DFT results

Crystal  Space group  System  Method  Remark  Top optical phonon [cm-1]  experimental value
NaLi4NBr2  R-3m  -  DFT-r2SCAN  without LO-TO splitting  680  -
InGa3Sb2As2  Amm2  -  DFT-PBEsol  without LO-TO splitting  229  -
B₄N₃P  Cm  -  PET-MAD-S 1.6 (machine-learned potential)  without LO-TO splitting  1104  -
Au3TaS3Te  R3m  -  DFT-PBEsol  without LO-TO splitting  380  -
F  Fmmm  external pressure of 2 GPa  DFT (LDA)  without LO-TO splitting  902  -
NaCaLaCl6  P3  -  DFT-HSE06  without LO-TO splitting  236  -
Sc2SbAsO6  R3m  -0.8% biaxial strain in the (10-10) plane  PET-OMat-S+D3(BJ) (machine-learned potential)  without LO-TO splitting  746  -
PdSe2  P21/c  -1% biaxial strain in the (001) plane  DFT (LDA)  without LO-TO splitting  246  unstrained PdSe2 (orthorhombic puckered pentagonal layered, Pbca): highest zone-centre phonon = 271.5 cm⁻¹ (300 K, Raman)